FeSi-type osmium monosilicide (P2_13), (001) surface plane, 7.1 Å film; HSEsol (remark: doubtful: the step to a band edge, which was taken from another method's bands, may not hold here); computed min. direct gap: 0.470 eV; vs experiment: bulk OsSi (cubic FeSi type, P213): band gap 0.34 eV (300 K)
ordered Ge0.4Si0.6 (C2/m); GLLB-SC; computed min. direct gap: 1.206 eV
barium disulfide (Cmcm), (001) surface plane, 15.0 Å film; r²SCAN; computed min. direct gap: 1.939 eV
cubic indium monophosphide (F-43m); HSEsol; computed min. direct gap: 1.151 eV; vs experiment: band gap 1.35 eV (sphalerite, at Γ)
ordered Cd0.5Hg0.5Te (P3m1), (11-20) surface plane, 9.2 Å film; B3LYP+D4; computed min. direct gap: 2.171 eV
wurtzite aluminum monophosphide; PBE+D3(BJ); computed min. direct gap: 2.439 eV; vs experiment: AlP (zincblende, F-43m): smallest direct gap 3.62 eV (300 K, excitonic gap, photoluminescence)
SiHfO4 (P4/nbm); HSE06@PBE; computed min. direct gap: 6.143 eV
rock-salt lead monotelluride (Fm-3m), (110) surface plane, 11.4 Å film; HSE06@PBE; computed min. direct gap: 0.660 eV; vs experiment: bulk PbTe (rocksalt, Fm-3m): smallest direct gap 0.32 eV (300 K, direct)
ordered Cd0.5Zn0.5Te (R3m), (11-20) surface plane, 9.0 Å film; HSE06@PBE; computed min. direct gap: 2.202 eV
wurtzite aluminium antimonide (P6_3mc), (11-20) surface plane, 8.7 Å film; PBE+D3; computed min. direct gap: 1.398 eV; vs experiment: bulk AlSb (F-43m): smallest direct gap 2.3 eV
lanthanum orthotantalate (C2/m); HSE06@PBE; computed min. direct gap: 6.117 eV
Ga3AlPAs3 (Cm), (010) surface, 9.9 Å film; HSE06@PBE; computed min. direct gap: 1.810 eV
corundum-type diindium trioxide (R-3c), (0001) surface plane, 4.9 Å film; PBE0@PBE; computed min. direct gap: 3.274 eV; vs experiment: bulk In2O3 (cubic, Ia-3): band gap 2.8 eV
ordered Sn0.5Ge0.5Se (Pmc2_1); LDA; computed min. direct gap: 0.804 eV
carborundum (P-6m2), two-dimensional structure, 2 layers; rev-vdW-DF2; computed min. direct gap: 2.006 eV; vs experiment: bulk SiC (cubic, F-43m): smallest direct gap 6.0 eV (300 K)
PbSnTe2 (R-3m), (11-20) surface plane, 4.5 Å film; HSE; computed min. direct gap: 1.389 eV
Cd2HgSeTe2 (P3m1), (11-20) surface plane, 9.0 Å film; LDA; computed min. direct gap: 0.987 eV
Mg2BrCl3 (C2/m); PBE+D3(BJ); computed min. direct gap: 5.172 eV
chalcopyrite zinc germanium diphosphide, (110) surface plane, 5.8 Å film; GGA-PBE; computed min. direct gap: 0.464 eV; vs experiment: bulk ZnGeP2 (chalcopyrite, I-42d): smallest direct gap 2.37 eV (300 K, A transition, pseudodirect material)
beta-GaS (P63/mmc), sheet, 1 layer; GGA-PBE; computed min. direct gap: 2.719 eV; vs experiment: bulk GaS (hexagonal, P63/mmc): smallest direct gap 3.05 eV
ordered Mg0.5Zn0.5Te (P3m1), (11-20) surface plane, 4.4 Å film; GGA-PBEsol; computed min. direct gap: 2.823 eV
Mg2OsH6 (Fm-3m), (111) surface, 3.8 Å film; SCAN; computed min. direct gap: 4.231 eV
ordered ZnS0.5Te0.5 (R3m), (11-20) surface plane, 8.1 Å film; PBE0@PBE; computed min. direct gap: 3.520 eV
cubic zinc telluride, (110) surface plane, 8.6 Å film; GGA-PBEsol; computed min. direct gap: 1.843 eV; vs experiment: bulk ZnTe (F-43m): band gap 2.26 eV (bulk)
InScO3 (C2/m); AM05; computed min. direct gap: 2.981 eV
alpha-germanium(II) selenide, two-dimensional structure, 3 layers; vdW-DF-cx; computed min. direct gap: 0.886 eV; vs experiment: GeSe (Pnma): smallest direct gap 1.52 eV (nanostructure, 4 layers, diffuse reflectance)
Sc2AlN3 (Immm), (010) surface, 8.9 Å film; GGA-PBE; computed min. direct gap: 0.690 eV
gallium mononitride, (001) surface slab, about 8 Å thick, with Al for the outermost Ga; RPBE; computed min. direct gap: 2.596 eV
rhombohedral moly disulfide, two-dimensional structure, 2 layers; LDA; computed min. direct gap: 1.638 eV
In2Sb2S3Te3 (Cm); PBE0@PBE; computed min. direct gap: 0.962 eV
Cd2Zn3S3Se2 (R3m), (11-20) surface plane, 6.0 Å film; GGA-PBEsol; computed min. direct gap: 2.097 eV
ordered Li2S0.5Se0.5 (R-3m), (11-20) surface plane, 8.3 Å film; HSE; computed min. direct gap: 4.179 eV